First-principles data

r2SCANh gives mullite-type Bi2Fe4O9 a formation energy per atom of -1.64 eV/atom. r2SCAN with spin-orbit coupling predicts that cassiterite (tin dioxide) (r2SCAN-optimized structure) has a calculated band gap of 1.77 eV. When it is measured, the band gap is 3.62 eV (300 K). G0W0@r2SCAN gives α-zinc phosphide (r2SCAN-optimized structure) a calculated smallest direct gap of 1.25 eV. As measured, Zn3P2 (P42/nmc) has a band gap of 1.5 eV (300 K, direct). MS2 predicts that C15 ScIr2 has a cell parameter a of 7.326 Å. Experiment gives it a = 7.346 Å (C15 Cu2Mg type). PBE gives C11b Hf2Cu a formation energy per atom of -0.16 eV/atom. r2SCAN0 predicts that Pb7Bi4Se13 [C2/m] has a cell parameter a of 14.150 Å, a unit-cell parameter b of 4.238 Å, a cell length c of 23.886 Å and a lattice angle β of 96.79 degrees. As measured, Pb7Bi4Se13 (C2/m) has a = 13.991, b = 4.262, c = 23.432 Å (300 K, on the paper's own axes). LDA predicts that barium nickel tantalate (Ba3NiTa2O9) [P-3m1] has a calculated smallest direct gap of 1.33 eV. r2SCANh gives delafossite CuFeO2 [R-3m] (remark: in its own antiferromagnetic order) a net magnetization of 0.00 μB per atom. Experiment gives CuFeO2 (R-3m) a saturation moment per atom of 1.25 μB (delafossite, rhombohedral, powder, in a saturating field, 8 K, pulsed-field magnetization). revPBE gives boron nitride (BN) [F-43m] a static εr of 7.0. In experiments on BN (F-43m), the static permittivity is 7.1 (cubic, 300 K, IR reflectivity). r²SCAN gives barium zinc tungstate (Ba2ZnWO6) [Fm-3m] a high-frequency dielectric constant of 4.57. rev-vdW-DF2 predicts that filled skutterudite LaFe4Sb12 has a sound velocity, longitudinal of 4.61 km s⁻¹, a shear wave velocity of 2.71 km s⁻¹ and a Debye temperature θD of 315 K. When it is measured, the longitudinal speed of sound is 4.6 km/s (skutterudite, 298 K, 99% dense), the transverse speed of sound is 2.71 km/s (skutterudite, 298 K, 99% dense) and the Debye temperature is 315 K (skutterudite, 298 K, from elastic constants, 99% dense). OFR2 predicts that rhombohedral TiF3 [R-3c] has a formation energy per atom of -3.35 eV/atom. Measurements on TiF3 (R-3c) find a formation enthalpy of -1436.2 kJ/mol (298 K). MS2 predicts that CsCdInTe3 [C2/c] has a calculated band gap of 1.53 eV. Experimentally, it has a band gap of 1.78 eV (monoclinic). BEEF-vdW predicts that Lu5Si3 [P63/mcm] has a formation energy per atom of -0.67 eV/atom. r²SCAN predicts that rock-salt europium sulfide (remark: the same as without the splitting, since it is a metal in r²SCAN) has a highest vibrational frequency at Γ including longitudinal-transverse optical splitting of 196 cm^-1. When it is measured, the zone-centre LO phonon is 266.5 cm⁻¹ (cubic, IR measurement). LAK predicts that HoVO4 [I41/amd] has a K0 of 143 GPa. As measured, it has a bulk modulus of 143 GPa (powder, high-pressure X-ray diffraction in argon). HSE06 predicts that O'3-NaNiO2 [C2/m] has a μ_spin(Ni) of 0.88 μ_B. In experiments on NaNiO2 (C2/m), the ordered moment is 1 μB (monoclinic Jahn-Teller distorted layered structure, powder, for Ni, neutron diffraction). r2SCAN0 gives alpha-silver gallium oxide a C33 of 486 GPa, a C44 of 10.4 GPa and a C66 of 88.9 GPa. LDA gives cubic iron germanide a net magnetization of 0.00 μB per atom. In experiments on it, the saturation moment per atom is 0.5 μB (B20, bulk, field-saturated helimagnet). vdW-DF3-opt2 predicts that galena (PbS) [Fm-3m] has a cell volume per atom of 26.4 Å^3/atom. In the lab, PbS (Fm-3m) shows a volume of 26.15 Å³/atom (diffraction). vdW-DF2 predicts that rock-salt potassium iodide has a K0 of 13 GPa. Experiment gives it a bulk modulus of 11.9 GPa. rVV10 gives Fe7C3 [Pnma] a net magnetization of 1.17 μB per atom. r2SCAN, under hydrostatic pressure predicts that scheelite-type BaWO4 [I41/a] has a K0 of 63 GPa. In the lab, it shows a bulk modulus of 52 GPa (scheelite, 300 K, powder x-ray diffraction under pressure). DD-RSH-CAM with spin-orbit coupling predicts that K2CuIn3Se6 [C2/c] (geometry: r2SCAN-rVV10) has a calculated band gap of 2.51 eV. r2SCANh predicts that CsAg5Te3 [P42/mnm] has a calculated smallest direct gap of 0.75 eV. LAK predicts that cubic perovskite rubidium cobalt fluoride has a cell parameter a of 4.133 Å. In experiments on RbCoF3 (Pm-3m), a = 4.13 Å. B3LYP gives sodium tungstate (Na2WO4) [Fd-3m] a cell parameter a of 9.201 Å. In the lab, it shows a = 9.13 Å (298 K, time-of-flight neutron powder diffraction). r2SCAN+D3 predicts that chalcopyrite LiInTe2 [I-42d] has a cell volume per atom of 32.6 Å^3/atom. r2SCAN, corrected for spin-orbit coupling gives Bi12GeO20 [I23] a formation energy per atom of -1.21 eV/atom. LC-ωPBE predicts that C12A7 (Ca12Al14O33) [I-4] (r2SCAN-optimized structure) has a calculated smallest direct gap of 8.43 eV. In the lab, Ca12Al14O33 (C12A7, I-43d) shows a band gap of 7.0 eV. r2SCAN+D4 gives D024 TiPd3 a cell volume per atom of 14.7 Å^3/atom. When TiPd3 (Pm-3m) is measured, the volume is 13.94 Å³/atom (diffraction). PBEsol predicts that Li3NiCoMnO6 [C2] (remark: the highest polar mode's) has a Γ-point TO mode frequency of 578 cm^-1.